r2SCAN+U predicts that copper metavanadate (CuV2O6) (P-1) (remark: the magnetic order is undecided) has a largest atom-resolved magnetic moment of 0.65 μ_B, a volume magnetization μ0M of 0.00 T and an energy of the lowest non-ferromagnetic order relative to the ferromagnetic state of 0.0 meV per magnetic atom. Measurements on it find an ordered moment of 0.72 μB (triclinic, for Cu, 0 K, powder neutron diffraction with NMR extrapolation).
r2SCAN meta-GGA predicts that K2AgCuF6 (C2/m) has a V/N of 14.5 Å³/atom.
r2SCAN meta-GGA predicts that Ba5IrPb2 (Fmmm) has a volumetric mass density of 6.62 g cm⁻³, an E_hull (compound itself excluded from the hull) of 35 meV/atom, an E_coh of 3.42 eV per atom and a total density of states (TDOS) at EF of 0.25 per eV per atom.
r2SCAN+U predicts that Mn3O5 (C2/c) has a largest atom-resolved magnetic moment of 3.34 μ_B, a volume magnetization μ0M of 1.57 T, an unsigned degree of spin polarisation at EF of 100 % and an energy of the lowest non-ferromagnetic order relative to the ferromagnetic state of 23 meV per magnetic atom.
r2SCAN meta-GGA predicts that TiNiAl (P4122) has a magnetic moment of 0.36 μB per atom.
PET-MAD gives Hf3Ti2Si3 (P63/mcm) (temperature: 1200) an average linear CTE (300–1200 K, MD with a universal MLIP) of 8.5 ppm/°C and an axial CTE anisotropy α_max − α_min (300–1200 K, universal MLIP MD) of 6.0 ppm/°C.
r2SCAN+rVV10 gives IrTeBr (F-43m) a V/N of 27.0 Å³/atom.
DFT (PBE) gives CsCaScTe3 (Cmcm) a V/N of 40.0 Å³/atom.
r2SCAN meta-GGA predicts that TlPbCr3Se6 (C2) has a volumetric mass density of 6.51 g cm⁻³, an E_hull (compound itself excluded from the hull) of 49 meV/atom and an E_coh of 3.51 eV per atom.
r2SCAN+U+V (U and V by linear response) gives Cs2KNiF6 (I4/mmm) (element: Ni) a r2SCAN+U+V band gap of 2.59 eV.
r2SCAN+rVV10 predicts that K4Tc2NCl9 (P4/mmm) has a magnetic moment of 0.00 μB per atom.
r2SCAN meta-GGA gives TcCo2RuP2 (Pmn21) a largest atom-resolved magnetic moment of 0.99 μ_B, a volume magnetization μ0M of 0.51 T, an unsigned degree of spin polarisation at EF of 72 % and an energy of the lowest non-ferromagnetic order relative to the ferromagnetic state of 23 meV per magnetic atom.
r2SCAN meta-GGA predicts that Na2CuAlAs2 (P-4m2) has a volumetric mass density of 4.12 g cm⁻³, an E_hull (compound itself excluded from the hull) of 11 meV/atom and an E_coh of 3.10 eV per atom.
DFT (PBEsol) predicts that monoclinic HfO2 (P21/c) has an E_form of -3.56 eV per atom. In the lab, HfO2 (P21/c) shows a formation enthalpy of -1117.6 kJ/mol (monoclinic, 298 K, combustion calorimetry).
DFT (PBE) predicts that BaNi2P4 (I4/mmm) has an E_form of -0.69 eV per atom.
r2SCAN meta-GGA gives cubic MnV2O4 a V/N of 10.8 Å³/atom. In experiments on it, the volume is 11.04 Å³/atom (diffraction).
r2SCAN+U predicts that Fe4Mo3O13 (P1) has a volumetric mass density of 2.38 g cm⁻³ and an E_hull (compound itself excluded from the hull) of 182 meV/atom.
DFT (PBE) predicts that uranium tetraaluminide (UAl4) (Imma) has a volumetric mass density of 6.11 g cm⁻³, an E_hull (compound itself excluded from the hull) of 4 meV/atom, an E_coh of 4.12 eV per atom and a total density of states (TDOS) at EF of 1.45 per eV per atom. Measurements on it find a density of 6 g/cm³ (293 K).
r2SCAN meta-GGA predicts that KLi2Sb (Fm-3m) has a magnetic moment of 0.00 μB per atom.
r2SCAN meta-GGA predicts that Hf4CoBi2 (I4/mcm) has a volumetric mass density of 12.64 g cm⁻³, an E_hull (compound itself excluded from the hull) of -34 meV/atom, an E_coh of 5.29 eV per atom and a total density of states (TDOS) at EF of 0.42 per eV per atom.
DFT (PBE) gives TiFeCoSi (F-43m) a magnetic moment of 0.25 μB per atom. In experiments on it, the saturation moment per atom is 0.3108 μB (magnetometry).
r2SCAN meta-GGA gives Li3BN2 (C2/m) an E_form of -0.93 eV per atom. As measured, Li3BN2 (P42/mnm) has a formation enthalpy of -534.5 kJ/mol (high-temperature oxide melt drop solution calorimetry).
r2SCAN meta-GGA predicts that Mn2FeWO6 (R3) has an E_form of -1.98 eV per atom.
r2SCAN+rVV10 gives Rb2FeBr5 (I4mm) an E_form of -1.36 eV per atom.
DFT (PBE) predicts that YPtAl (Pnma) has an E_form of -1.16 eV per atom.
DFT (HSE06) gives RbCoO2 (I-42d) (start: HSE06) an Eg (HSE06 starting point for G₀W₀) of 2.84 eV.
r2SCAN+rVV10 predicts that CuTeCl (P4122) has a shear modulus of elasticity of 13 GPa and a Young modulus of 35 GPa.
r2SCAN+U predicts that Mn7Fe2O10 (P2) (remark: the magnetic order is undecided) has a largest atom-resolved magnetic moment of 4.03 μ_B, a volume magnetization μ0M of 0.23 T and an energy of the lowest non-ferromagnetic order relative to the ferromagnetic state of -201.4 meV per magnetic atom.
r2SCAN meta-GGA gives K5Ni2Sn7As6 (P3m1) an E_form of -0.40 eV per atom.
r2SCAN+rVV10 gives CsAuBr2Cl (I4/mmm) a computed VBM–CBM gap of 0.43 eV.
r2SCAN meta-GGA predicts that Li2BaP2O7 (Cmm2) has a volumetric mass density of 3.78 g cm⁻³, an E_hull (compound itself excluded from the hull) of 101 meV/atom and an E_coh of 5.32 eV per atom.
HSE06 hybrid DFT predicts that PbSnS2 (Pmn21) has a computed VBM–CBM gap of 1.58 eV. In experiments on PbSnS2 (Pnma), the optical gap is 1.05 eV.